Computed values

At the r²SCAN+SOC level, the LaIr2SnSb (100) surface (space group No. 129) (thickness t = 6.6 Å) shows a density of states within about 0.2 eV of the Fermi energy of 0.727 states/eV per atom. According to r²SCAN, the Zr2Ru3PdSi3 (110) surface (space group No. 38) (thickness t = 7.1 Å) has a density of states within about 0.2 eV of the Fermi energy of 0.623 states/eV per atom. According to HSE03, Mn3B4 (space group No. 71) has a density of states within about 0.2 eV of the Fermi energy of 0.212 states/eV per atom, a spin polarisation near the Fermi level of 1.02 % and a maximum local spin moment of 2.824 μB. Experiment gives it an ordered moment of 2.92 μB (for Mn, the larger of two Mn sites' saturated moments, by neutron diffraction). According to BLYP, the (110) surface of Hf2VPt (space group P4/mmm) (4.6 Å film) has a density of states within about 0.2 eV of the Fermi energy of 1.261 states/eV per atom.